## MoN$_{2}$V (No. 164), oxygen at the nitrogen position (O$_{\mathrm{N}}$), 1 in 18
DFT (PBEsol) results
unit cell dimension a: 2.780 Å
cell length c: 5.454 Å
average distance from the impurity site to the 6 nearest atoms: 2.166 Å
relative change in volume per atom: 0.193 %

## BaSnF4 (barium tin tetrafluoride) (P4/nmm, no. 129)
PBE+D3(BJ) results
unit cell dimension a: 4.395 Å
density: 5.250 g/cc
nearest-neighbor distance averaged over all atoms: 2.343 Å
expt.: a = 4.352 Å (298 K, neutron powder diffraction), density 5.15 g/cm³ (tetragonal, X-ray density)

## ruthenium aluminide (RuAl), (110) slab, about 11 Å thick
DFT (PBE) results
unit cell dimension a: 3.004 Å
unit-cell parameter b: 4.248 Å
nearest-neighbor distance averaged over all atoms: 2.589 Å
distance between the outermost atomic planes: 8.460 Å

## AlH$_{4}$Th$_{2}$ (No. 140)
r2SCAN meta-GGA results
unit cell dimension a: 7.643 Å
cell length c: 6.504 Å
expt.: a = 7.629, c = 6.517 Å (powder neutron diffraction)

## Cs2P3 (Fmmm), Sr substituting for Cs (10-fold site), 25% Sr
DFT (PBEsol) results
unit cell dimension a: 8.793 Å
unit-cell parameter b: 9.429 Å
cell length c: 15.48 Å
average distance from the impurity site to the 10 nearest atoms: 3.370 Å
relative change in volume per atom: -7.344 %

## Hf2ZrSe6 (P-3m1), P substituting for Se (site 1 of 3), 1 in 24
PBE+D3(BJ) results
unit cell dimension a: 3.723 Å
cell length c: 17.97 Å
average distance from the impurity site to the 3 nearest atoms: 2.549 Å
relative change in volume per atom: -1.545 %

## Co$_{3}$Cu$_{3}$NbTa (No. 187)
r2SCAN meta-GGA results
unit cell dimension a: 5.208 Å
cell length c: 4.202 Å

## CNbTi (No. 156)
DFT (PBE) results
unit cell dimension a: 3.085 Å
cell length c: 4.939 Å
density: 6.231 g/cc
nearest-neighbor distance averaged over all atoms: 2.153 Å
separation of the closest pair of atoms: 2.138 Å